Q: What does GGA-PBEsol give for rock-salt HfC [Fm-3m]?
A: The E_form is -1.01 eV atom⁻¹.
As measured, HfC (Fm-3m) has a formation enthalpy of -230.1 kJ/mol (298 K).

Q: What does GGA-PBEsol give for hcp Cd (remark: doubtful; without LO-TO splitting)?
A: The highest optical phonon frequency at Γ is 94 cm^-1.

Q: What does GGA-PBEsol give for MgZnO2 [R-3m] (+1.6% uniaxial strain along [1-100], other dimensions held)?
A: The total energy per atom referenced to zero strain is 1.850 meV per atom and the uniaxial stress (tension positive) is 4.754 GPa.

Task: estimate the GGA-PBEsol result for calcite LuBO3.
Answer: G_H 66.10 GPa, isotropic Young's modulus in the Voigt–Reuss–Hill (VRH) scheme 173.7 GPa, elastic stiffness c11 294.8 GPa, elastic stiffness c12 126.8 GPa and elastic stiffness c13 111.2 GPa

Q: What does GGA-PBEsol give for B19 MgCd?
A: The a-axis length is 4.923 angstrom, the b lattice parameter is 3.205 angstrom, the c is 5.187 angstrom, the crystallographic density D_x is 5.547 g/cm3 and the mean distance to the closest neighbouring atom is 3.017 angstrom.
As measured, MgCd (Pmma) has a = 5.005, b = 3.227, c = 5.277 Å (diffraction, on the paper's own axes).

Task: estimate the r2SCAN meta-GGA result for high-pressure rhombohedral KO3Cl.
Answer: cell volume per atom 15.9 Å³ per atom
In the lab, KO3Cl (P21/m) shows a volume of 17.05 Å³/atom (diffraction).

Task: estimate the MS2 result for hexagonal Ge1 Si1 [P-6m2, no. 187].
Answer: E_form 0.04 eV atom⁻¹

Task: estimate the MACE-MPA-0 (machine-learned potential) result for hexagonal N3 Ta2 V1 [P-62m, no. 189].
Answer: cell volume per atom 10.7 Å³ per atom